Simulation summary

Compound  Symmetry  System  Theory  Remark  Result  measured
PdPt3  Pm-3m  -  r2SCAN meta-GGA  -  single-crystal elastic constant C44 77.03 GPa; Poisson's ratio (Voigt–Reuss–Hill average) 0.389; longitudinal wave velocity of the polycrystalline aggregate 4.185 km/s; polycrystalline shear wave velocity 1.782 km/s; θ<sub>D</sub>^el 242.3 K  -
willemite-II silicon nitride  No. 220  at 16 GPa  PW91  -  atomic volume 9.3 Å³/atom  Si3N4 (P63/m) at ambient pressure: volume 10.40 Å³/atom (295 K, diffraction)
B1 aluminum nitride  -  -  DFT (PBEsol)  -  static ε<sub>r</sub> 18.1  AlN (phase not stated): static permittivity 8.5 (ceramic, solid-phase sintered)
NaLuO<sub>2</sub>  No. 141  +0.75% biaxial strain in the (001) plane  DFT (PBE)  -  lattice parameter along the a axis 4.566 Å; unit-cell edge length c 9.980 Å; theoretical density 7.342 g/cm³; average nearest-neighbor distance ⟨d<sub>NN</sub>⟩ 2.237 Å; shortest Lu–neighbor distance in the first coordination shell 2.216 Å; first-shell Lu bond distance (max.) 2.300 Å  -
MoVS<sub>4</sub>  No. 187  +2% biaxial strain in the (0001) plane  DFT-LDA  -  net magnetic moment μ 0.09 μ_B/atom  -
GeO2  I41/amd  -  DFT (PBEsol)  -  static ε<sub>r</sub> 11.7  GeO2 (P42/mnm): static permittivity 14.5 (single crystal, in the basal plane, infrared reflectance)
Mg<sub>2</sub>CdZnO<sub>4</sub>  No. 139  -  PBE+D3  -  m<sub>h</sub>* (harmonic average over directions) 0.709 mₑ  -
diplatinum silicide  No. 194  -  DFT (PBE)  -  DOS within ~0.2 eV of E<sub>F</sub> 0.408 states/eV per atom  -
hydrogen chloride  No. 107  at 1 GPa  DFT-LDA  -  theoretical direct band gap 4.785 eV  -
TiWNiCu  No. 99  -  DFT-LDA  -  theoretical electronic band gap 0.00 eV  -
Ca<sub>2</sub>GaTaO<sub>6</sub>  No. 87  on the lattice of Sr2GaTaO6  HSE06@PBE  -  theoretical electronic band gap 5.79 eV  -
HfSnSe<sub>4</sub>  -  2D sheet  r2SCAN meta-GGA  -  average nearest-neighbor distance ⟨d<sub>NN</sub>⟩ 2.683 Å; thickness d from the bottommost to the topmost atom 3.130 Å; lattice parameter along the a axis 3.784 Å; lattice parameter b 6.667 Å; average distance from the Se site to its 3 nearest neighbors 2.702 Å  -
Mg<sub>2</sub>AsI  No. 156  -1.5% biaxial strain in the (10-10) plane  r²SCAN0  -  theoretical direct band gap 3.598 eV  -
CdZnO<sub>2</sub>  No. 156  at 10 GPa  DFT (PBEsol)  -  lattice parameter along the a axis 3.264 Å; unit-cell edge length c 16.74 Å; theoretical density 6.764 g/cm³; average nearest-neighbor distance ⟨d<sub>NN</sub>⟩ 1.998 Å  -
TiNb2TaC4  P2/m  -  PET-OMat-S (machine-learned potential)  -  VRH shear modulus G 171.0 GPa; Young's modulus E in the Hill approximation 427.4 GPa; Poisson's ratio (Voigt–Reuss–Hill average) 0.249; longitudinal wave velocity of the polycrystalline aggregate 7.694 km/s; polycrystalline shear wave velocity 4.445 km/s; θ<sub>D</sub>^el 658.7 K  -
MoWO<sub>6</sub>  No. 99  -2.4% biaxial strain in the (001) plane, other dimensions held  SevenNet-0 (machine-learned potential)  -  lowest optical-branch frequency at the BZ center (negative for an imaginary mode) -149.4 1/cm  -
Al<sub>3</sub>As<sub>2</sub>Sb  No. 156  -0.5% biaxial strain in the (0001) plane  r2SCAN meta-GGA  -  m<sub>h</sub>* (harmonic average over directions) 0.300 mₑ; E<sub>strain</sub> 0.612 meV/atom; mean in-plane stress σ<sub>∥</sub> (positive = tensile) -0.777 GPa  -
BaSrZrTiO<sub>6</sub>  No. 25  +4.5% biaxial strain in the (001) plane, other dimensions held  rSCAN  doubtful  m<sub>h</sub>* (harmonic average over directions) 1.637 mₑ  -
WTiO4  Cmmm  -  DFT (PBE)  -  lattice parameter along the a axis 6.685 Å; lattice parameter b 6.925 Å; unit-cell edge length c 2.875 Å; theoretical density 7.378 g/cm³; average nearest-neighbor distance ⟨d<sub>NN</sub>⟩ 1.992 Å; shortest W–neighbor distance in the first coordination shell 1.973 Å  -
antifluorite sodium selenide  No. 225  -1% biaxial strain in the (110) plane  DFT-LDA  -  atomic volume 24.4 Å³/atom  unstrained Na2Se (Fm-3m): volume 26.31 Å³/atom (diffraction)
Mo3P  I-42m  +1.6% uniaxial strain along [100]  DFT (PBEsol)  -  DOS within ~0.4 eV of E<sub>F</sub> 0.693 states/eV per atom; E<sub>strain</sub> 2.895 meV/atom; axial stress under uniaxial loading (tensile positive) 3.970 GPa  -
Ta<sub>2</sub>NbSi<sub>6</sub>  No. 21  at 2.5 GPa  DFT (PBE)  -  first-shell Ta bond distance (max.) 2.826 Å; ΔV/V -1.337 %  -
TaNbO<sub>5</sub>  No. 10  -  DFT (PBEsol)  doubtful  m<sub>h</sub>* (harmonic average over directions) 4.913 mₑ  -
WMoN2  Imm2  +1% uniaxial strain along [100]  r2SCAN meta-GGA  -  first-shell Mo bond distance (max.) 2.216 Å; average lateral strain -0.229 %  -
BaCaCu<sub>4</sub>O<sub>4</sub>  No. 119  -  DFT-LDA  -  m<sub>h</sub>* (harmonic average over directions) 3.274 mₑ  -
MgAg<sub>2</sub>SiS<sub>4</sub>  No. 1  -  DFT (PBEsol)  -  effective mass of electrons 0.22 mₑ  -
YNi<sub>2</sub>Al<sub>3</sub>  No. 191  -  DFT (PBEsol)  doubtful: the average over energy may be far from the value at the Fermi level itself, and can even change the other way  DOS within ~0.4 eV of E<sub>F</sub> 0.479 states/eV per atom  -
cubic potassium tantalate  -  -  DFT (PBEsol)  -  atomic volume 12.7 Å³/atom  volume 12.69 Å³/atom (298 K, diffraction)
HfTi3O8  C2/m  +1% biaxial strain in the (100) plane  GFN1-xTB (tight binding)  -  m<sub>h</sub>* (harmonic average over directions) 0.799 mₑ; E<sub>strain</sub> 1.427 meV/atom; mean in-plane stress σ<sub>∥</sub> (positive = tensile) 2.372 GPa  -
TiAgIr<sub>2</sub>  No. 123  -  DFT (PBEsol)  -  DOS within ~0.2 eV of E<sub>F</sub> 0.779 states/eV per atom; mean carrier speed at the Fermi energy 3.098 10⁵ m/s; Drude plasma energy ħω_p averaged over directions 4.304 eV; Drude ħω_p (ab-plane component) 4.624 eV; free-carrier plasma energy in the c direction 3.579 eV; direction-averaged resistivity scaling figure of merit (ρ<sub>0λ</sub>) 10.04 10⁻¹⁶ Ω m²  -
TiTaW  No. 74  -2.4% uniaxial strain along [001]  SevenNet-l3i5 (machine-learned potential)  -  E<sub>strain</sub> 4.173 meV/atom; axial stress under uniaxial loading (tensile positive) -3.296 GPa  -
BaCaYPO<sub>6</sub>  No. 216  -  MACE-MPA-0 (machine-learned potential)  -  atomic volume 12.7 Å³/atom  -